{"compound": "GeLiZn", "space_group": "P4/nmm, no. 129", "method": "r²SCAN+rVV10", "cell volume per atom [A^3/atom]": 16.5, "experimental value": "GeLiZn (P-6m2): volume = 16.49 Å³/atom (diffraction)"}
{"compound": "Hf₆Sb₂Zn", "space_group": "P6̄2m, no. 189", "method": "r2SCAN meta-GGA", "cell volume per atom [A^3/atom]": 20.9}
{"compound": "O₈SbScSn₂", "space_group": "P2, no. 3", "method": "r2SCAN meta-GGA", "cell volume per atom [A^3/atom]": 11.7}
{"compound": "elpasolite Cs₂F₆LuNa", "method": "r2SCAN meta-GGA", "cell volume per atom [A^3/atom]": 18.0}
{"compound": "O₆Pb₂SbY", "space_group": "R3, no. 146", "method": "r2SCAN meta-GGA", "cell volume per atom [A^3/atom]": 14.6, "experimental value": "O6Pb2SbY (C2/c): volume = 14.33 Å³/atom (300 K, diffraction)"}
{"compound": "I₄Li₂Zn", "space_group": "I4̄2m, no. 121", "method": "r²SCAN+rVV10", "cell volume per atom [A^3/atom]": 34.2, "experimental value": "I4Li2Zn (Pnma): volume = 31.79 Å³/atom (diffraction)"}
{"compound": "SrBiI", "space_group": "P4/nmm", "method": "r²SCAN+rVV10", "cell volume per atom [A^3/atom]": 35.2}
{"compound": "LiIrSb", "space_group": "P4/nmm", "method": "r2SCAN meta-GGA", "cell volume per atom [A^3/atom]": 18.4}
{"compound": "Bi₂IInSe₄", "space_group": "R3m, no. 160", "method": "r²SCAN+rVV10", "cell volume per atom [A^3/atom]": 31.4}
{"compound": "cubic perovskite O₃SrZr", "method": "r²SCAN+rVV10", "cell volume per atom [A^3/atom]": 14.2, "experimental value": "O3SrZr (Pnma): volume = 13.79 Å³/atom (diffraction)"}
{"compound": "As₄CaZr₃", "space_group": "Pm3̄m, no. 221", "method": "r2SCAN meta-GGA", "cell volume per atom [A^3/atom]": 21.2}
{"compound": "Ti3WRu4", "space_group": "Im-3m", "method": "r2SCAN meta-GGA", "cell volume per atom [A^3/atom]": 14.5}
{"compound": "KSbCl4", "space_group": "Cmc21", "method": "r²SCAN+rVV10", "cell volume per atom [A^3/atom]": 30.3}
{"compound": "Li₇Si₂", "space_group": "R3̄m, no. 166", "method": "r2SCAN meta-GGA", "cell volume per atom [A^3/atom]": 14.4}
{"compound": "Ca₃PbS₄", "space_group": "Cmmm, no. 65", "method": "HSE06 hybrid DFT", "cell volume per atom [A^3/atom]": 24.1}
{"compound": "Al2SiO5", "space_group": "Pnnm", "system": "no spin", "method": "r²SCAN+rVV10", "cell volume per atom [A^3/atom]": 10.6, "experimental value": "Al2SiO5 (Pnnm): volume = 10.71 Å³/atom (295 K, diffraction)"}
{"compound": "AsNaS₂", "space_group": "P2₁/c, no. 14", "method": "r²SCAN+rVV10", "cell volume per atom [A^3/atom]": 22.7, "experimental value": "volume = 23.13 Å³/atom (diffraction)"}
{"compound": "BiAl2Te2", "space_group": "P-3m1", "method": "r²SCAN+D4", "cell volume per atom [A^3/atom]": 33.2}
{"compound": "Zr(HPO3)2", "space_group": "P-3m1", "method": "vdW-DF3-opt2", "cell volume per atom [A^3/atom]": 12.6, "experimental value": "volume = 12.89 Å³/atom (diffraction)"}
{"compound": "CdP₂Sn₂", "space_group": "I4₁/amd, no. 141", "method": "r2SCAN meta-GGA", "cell volume per atom [A^3/atom]": 27.6}
{"compound": "GaRu₂Zr", "space_group": "Fm3̄m, no. 225", "method": "DFT (PBEsol)", "cell volume per atom [A^3/atom]": 15.1}
{"compound": "AlPt₄Tm", "space_group": "I4/mmm, no. 139", "method": "DFT (PBEsol)", "cell volume per atom [A^3/atom]": 15.7}
{"compound": "Sr2Ti2O5", "space_group": "P4/mmm", "method": "DFT (PBEsol)", "cell volume per atom [A^3/atom]": 13.0}
{"compound": "Cl₂Sc₂Si", "space_group": "P3̄m1, no. 164", "method": "r²SCAN+rVV10", "cell volume per atom [A^3/atom]": 22.1}